First-principles data

crystal; space group; case; measured; method; remark; result
Pt4CoNi5; P4/mmm; -; -; r2SCAN; -; heat of formation -0.09 eV per atom
NbRuCoTi; F-43m; -; -; PET-OMat-S (machine-learned potential); not the ground state; volume per atom 14.8 Å^3/atom
Y2Mn3CoSi4; P-4m2; -; -; PBEsol; -; "density of states within about 0.2 eV of the Fermi energy 0.700 states/eV per atom; DOS spin polarization near E_F -42.77 %; VRH shear modulus G 75.13 GPa; Young's modulus (Voigt–Reuss–Hill average) 192.7 GPa; C11 217.4 GPa; C12 117.1 GPa"
Y2CoNi4Si3; P-4m2; -; -; AM05; -; total magnetic moment per atom 0.20 μ_B/atom
ThBi; Pm-3m; -; -; PET-MAD-S 1.6 (machine-learned potential); -; heat of formation -0.72 eV per atom
PoCl2; P4/mmm; started as Pmmm; -; HSE06; -; heat of formation -0.13 eV per atom
Cs2PdF6; Fm-3m; on the lattice of Fr2PdF6; -; PET-MAD-S 1.6 (machine-learned potential); -; "VRH shear modulus G 17.63 GPa; Young's modulus (Voigt–Reuss–Hill average) 39.83 GPa; C11 41.64 GPa; C12 6.04 GPa; C44 17.52 GPa; Poisson's ratio ν_H in the Hill approximation 0.129"
C5H4N2Se2; P21/m; +2% biaxial strain in the (010) plane; -; rVV10; doubtful: the cells may be in different spin or electronic states, so their differences needn't come from the stated change; volume per atom 12.3 Å^3/atom
MgRuO4; I41/a; -; -; HSE06; doubtful; calculated band gap 0.91 eV
C4H12F4O2S2Sn2; P-1; -; a = 5.672, b = 7.76, c = 7.88 Å (single crystal, 100 K, single-crystal X-ray diffraction, on the paper's own axes); HSE06+D3; -; "unit-cell parameter a 5.722 Å; lattice parameter b 7.824 Å; cell length c 7.881 Å; density ρ 2.486 g/cc; mean NN distance 1.384 Å"
paraelectric LiTaO3; -; -; LiTaO3 (R3c): band gap 4.7 eV; GW (G₀W₀@PBE); -; calculated band gap 4.68 eV
TiAuAl; P63/mmc; -; -; PBEsol+DMFT; -; "largest screened d-shell local moment in the paramagnetic phase 0.436 μ_B; max. instantaneous d moment 1.712 μ_B; quasiparticle mass enhancement 1.350"
K2SrZn2S4; C2/m; -; -; PBEsol; -; calculated minimum direct energy gap 2.188 eV
Mg3Hg2S4Se; I-4m2; -; -; PET-OMat-S (machine-learned potential); -; "VRH shear modulus G 17.23 GPa; Young's modulus (Voigt–Reuss–Hill average) 46.43 GPa; C11 79.29 GPa; C12 31.22 GPa; C13 43.66 GPa; C33 60.23 GPa"
SnGe3Pb6; I-4m2; -; -; HSE06; -; calculated band gap 0.00 eV
cubic SrSnO3; Pm-3m; -; -; SG4; doubtful; hole eff. mass (directional harmonic avg.) 0.987 m_e